Simulation summary

Crystal, Space group, Method, Result, experiment
TiPdGe, F-43m, GGA-PBEsol, mean atomic volume 17 Å^3/atom, "TiPdGe (P-62m): volume 15.52 Å³/atom (293 K, diffraction)"
CdHg2STe2, C222, GGA-PBEsol, lowest zone-center optical phonon frequency (negative if imaginary) -31.88 cm^-1, -
Al6P2AsSb3, P3m1, HSE, effective mass of electrons 0.36 m₀, -
InGaNAs, R3m, GGA-PBEsol, mean atomic volume 19 Å^3/atom, -